Computed values

At the rVV10 level, C₂N₂Te₃ (Pnma) (biaxially strained by +3.6% in the (100) plane) (remark: doubtful) shows a hole conductivity effective mass (directional harmonic mean) of 1.404 m_0.
According to HSE06, Ca₂Pt₂GaSn₃ (Cm) has a calculated E_g of 0.00 eV.
According to PBEsol, Co₂Ag₂Cu₃ (Cm) has a formation energy per atom of 0.23 eV per atom.
According to r²SCAN, BaAl₂ZrO₆ (P2₁/c) (at p = 10 GPa) has a hole conductivity effective mass (directional harmonic mean) of 1.500 m_0.
At the LDA level, Pb₂CdCl₆ (P-31m) shows a hole conductivity effective mass (directional harmonic mean) of 0.787 m_0.
According to r2SCAN-L, Sn3GeO8 (Immm) has a calculated E_g of 1.32 eV.
According to optB86b-vdW, barium zirconate (I4/mcm) has a calculated minimum direct energy gap of 3.257 eV. In the lab, BaZrO3 (cubic perovskite, Pm-3m) shows a smallest direct gap of 4.86 eV (UV-visible transmittance).
At the HSE06 level, rocksalt indium phosphide (uniaxial [110] strain of +1.6%) shows a cell volume per atom of 20.7 Å3/atom. Experimentally, unstrained InP (F-43m) has a volume of 25.27 Å³/atom (diffraction).
At the MACE-MPA-0 (machine-learned potential) level, Ta2Mn3Al (P4/mmm) (-3.6% biaxial strain in the (110) plane, other dimensions held) shows a strain energy E_s of 60.04 meV atom⁻¹ and a mean in-plane stress (negative in compression) of -21.75 GPa.
At the PBEsol level, stishovite (SiO2) (P42/mnm) (remark: without LO-TO splitting) shows a highest Γ-point phonon frequency of 926 cm^-1. As measured, it has a highest zone-centre phonon of 966.2 cm⁻¹ (Raman).
According to MACE-MPA-0 (machine-learned potential), Sr₂ZrPd₃Sb₄ (P-4m2) has a frequency of the lowest Γ-point optical mode (negative values denote imaginary frequencies) of 22.04 cm^-1.
At the r²SCAN level, FeCo4Ni8 (C2/m) (at 8 GPa) shows a DOS near E_F (about ±0.4 eV) of 0.860 states/eV per atom, a spin polarization near the Fermi level of -67.71 % and a largest local spin magnetic moment μ_spin of 2.974 μB.
According to PBEsol, Ti₄C₂PSe (P-6m2) has a frequency of the lowest Γ-point optical mode (negative values denote imaginary frequencies) of 151.5 cm^-1.
According to r2SCAN+rVV10, Y₃Ni₄Pb₄ (Immm) (cell parameters taken from Y₃Ni₄Ge₄) has a calculated E_g of 0.00 eV.
According to SOGGA11, OsCuC5N6O (I4mm) has a strong-absorption edge at α = 10 × 10⁴ cm⁻¹ of 3.039 eV, a reflectance R at λ = 589 nm of 10.95 %, an index of refraction n for 589 nm light of 1.989, a k at 589 nm of 0.028, an index of refraction n for 193 nm light of 1.438 and a k at 193 nm of 0.702.
At the rVV10 level, C24H14N2O2Te2 (P21/c) shows a cell volume per atom of 10.7 Å3/atom.
At the r²SCAN level, VReSe₂Te₂ (P-6m2) (cell parameters taken from MoReSe₂Te₂) shows a DOS near E_F (about ±0.2 eV) of 0.404 states/eV per atom, a spin polarization near the Fermi level of 17.97 % and a largest local spin magnetic moment μ_spin of 1.070 μB.
According to PBEsol+SOC, PuGa₂ (P6/mmm) (biaxially strained by +2.25% in the (11-20) plane) has a DOS near E_F (about ±0.2 eV) of 1.999 states/eV per atom, a largest local spin magnetic moment μ_spin of 4.745 μB and a maximum absolute m_orb over all atomic sites of 2.340 μB.
At the rev-vdW-DF2 level, Pt₃Cu₅ (P4mm) shows a DOS near E_F (about ±0.2 eV) of 0.553 states/eV per atom.
At the r²SCAN level, Ba₃SrZn₃Cl₁₄ (P31m) shows a calculated density of 3.665 g/cm^3, a mean nearest-neighbour distance of 2.583 Å, a lattice constant a of 8.636 Å, a cell parameter along the c axis of 8.361 Å and an average distance from the Cl site to its first coordination shell of 2.721 Å.
At the rVV10 level, Ti₄Te₃SeH₄I₄ (R3m) shows a hole conductivity effective mass (directional harmonic mean) of 0.958 m_0.
According to HSE06, Ba₂Zn₂PAsO (Cm) has a calculated E_g of 1.60 eV.
At the HLE17 level, Sc₅P₄S (I4/mmm) shows a calculated E_g of 0.00 eV.
According to revPBE0, GeBi₆Te₁₀ (R-3m) (biaxially strained by -3.6% in the (0001) plane) has a calculated E_g of 1.48 eV.